First-principles data

| Formula | Space group | measured | Functional | Atomic volume [Å³ per atom] |
|---|---|---|---|---|
| RbCuCl3 | C2/c | RbCuCl3 (Pbcn): volume = 25.63 Å³/atom (diffraction) | r2SCAN meta-GGA | 25.9 |